crystal & space group & system & lab value & functional & remark & result \\
\hline
α-Ga4GeO8 & C2/m & - & volume 10.84 Å³/atom (diffraction) & r²SCAN+rVV10 & - & volume per atom 10.8 Å^3/atom \\
VTiSiC$_{3}$ & P3m1 & - & - & PBEsol & without LO-TO splitting & ω$_{max}$(Γ) 781 1/cm \\
CdZn3Se2Te2 & Pm & - & - & PET-MAD-S 1.6 (machine-learned potential) & - & volume per atom 27.1 Å^3/atom \\
In6SbAs5 & Cm & - & - & BEEF-vdW & - & volume per atom 32.1 Å^3/atom \\
NiCuAg3 & Cm & - & - & PBEsol & - & calculated band gap 0.00 eV \\
HfCuNiAl & P6$_{3}$mc & - & - & r²SCAN+SOC & - & D(E) averaged from about 0.2 eV below to about 0.2 eV above E$_{F}$ 0.521 states/eV per atom \\
BaPdO$_{3}$ & P6$_{3}$mc & - & - & WC & - & E$_{f}$ -1.72 eV atom⁻¹ \\
L10 NiFe & P4/mmm & +2.4% shear strain between [001] and [100] & - & r2SCAN & without LO-TO splitting & ω$_{max}$(Γ) 309 1/cm \\
Ga$_{2}$Al$_{2}$P$_{3}$Sb & Cmm2 & - & - & LDA & - & m$_{h}$* (harmonic average over directions) 0.209 m_e; Hill-averaged shear modulus G$_{H}$ 45.91 GPa; polycrystalline Young's modulus (Hill) 115.2 GPa; maximum phonon frequency at Γ (simulation cell) 417.9 1/cm; VRH Poisson's ratio 0.255; empirical Vickers hardness estimate 6.933 GPa \\
WRe$_{2}$S$_{5}$Te & P3m1 & - & - & r²SCAN+D3(BJ) & - & E$_{f}$ -0.50 eV atom⁻¹ \\
TaMo$_{3}$S$_{4}$Se$_{4}$ & P3m1 & - & - & rVV10 & - & lowest optical phonon frequency at Γ (imaginary shown as negative) 15.71 1/cm \\
AsSeBr & P21/m & - & - & LDA & without LO-TO splitting & ω$_{max}$(Γ) 259 1/cm \\